Calculated properties

According to SG4, Ta3Co5 (Cmmm) (at 8 GPa) has a volume of 12 Å³/atom.
At the PET-MAD-S 1.6 (machine-learned potential) level, Y2Au2ZnHg2 intermetallic (P-1) (25% unlike-species pairs, P-1 ordering) shows a volume of 22 Å³/atom.
At the HSE06+D3 level, C12H10P2Te2 (P1) shows a volume of 14 Å³/atom.
According to GGA-PBEsol, A15 V3Au (biaxially strained by +1.5% in the (111) plane) has a volume of 14 Å³/atom. In experiments on unstrained V3Au (Pm-3m), the volume is 15.57 Å³/atom (diffraction).
At the rigid-ion Morse (force field) level, zinc oxide (ZnO) (P3m1) ([11-20] axis strained uniaxially by +2.4%) shows a volume of 12 Å³/atom. Experiment gives unstrained ZnO (P63mc) a volume of 11.80 Å³/atom (diffraction).
According to GAM, Co2NiGa intermetallic (P4/mmm) has a volume of 12 Å³/atom.
At the SevenNet-0 (machine-learned potential) level, silver copper antimonide (Ag8CuSb3) (P3m1) shows a volume of 21 Å³/atom.
At the AM05 level, Au8Zn3 intermetallic (C2/m) shows a volume of 16 Å³/atom.
According to GGA-PBEsol, Mn3Fe4Co (P2/m) (at 15 GPa) has a volume of 10 Å³/atom.
At the DFT-LDA level, cubic BaNbO3 shows a volume of 13 Å³/atom. In the lab, BaNbO3 (Pm-3m) shows a volume of 13.18 Å³/atom (diffraction).
At the r²SCAN level, Nb2Mo3 intermetallic (C2/m) shows a volume of 16 Å³/atom.
According to GGA-PBEsol, titanium niobium silicide (TiNb2Si2) (P4/mbm) (biaxially strained by -1.5% in the (001) plane) has a volume of 15 Å³/atom.
At the r2SCAN+SOC level, lithium bismuth oxide (Li3BiO4) (I-43m) shows a volume of 10 Å³/atom.
According to GGA-PBEsol, CuAg6 intermetallic (R-3m) (at p = 10 GPa) has a volume of 15 Å³/atom.
According to GGA-PBEsol, LuTe (P-6m2) has a volume of 27 Å³/atom. As measured, LuTe (Fm-3m) has a volume of 26.48 Å³/atom (diffraction).
At the r2SCAN+rVV10 level, ZrSn4S7Se3 (P3m1) shows a volume of 24 Å³/atom.
According to DFT-LDA, Au5In2Sn2 intermetallic (P-3m1) (at p = 0.5 GPa) (remark: doubtful: it relaxed to a cell whose proportions differ from the given one's by over 8%) has a volume of 20 Å³/atom.
According to r²SCAN, sodium lanthanum ruthenium oxide (NaLaRu2O6) (P4/mmm) has a volume of 12 Å³/atom.
According to r2SCAN+D3(BJ), Sc2CI2 (P-3m1) has a volume of 23 Å³/atom.
According to PET-OMat-S (machine-learned potential), Cu2SiSe3 (Cc) has a volume of 21 Å³/atom.
At the HSE level, Pb2Mg2SSe3 (P4mm) shows a volume of 25 Å³/atom.
According to GGA-PBEsol, Sr2Cu2MgO2Se2 (I4/mmm) (at p = 8 GPa) has a volume of 15 Å³/atom.
According to GGA-PBEsol, Cd6S2Se3Te (Pm) (-1.6% uniaxial strain along [001]) has a volume of 28 Å³/atom.
At the GGA-PBEsol level, lithium tantalum selenide (Li3TaSe4) (I-42m) shows a volume of 25 Å³/atom.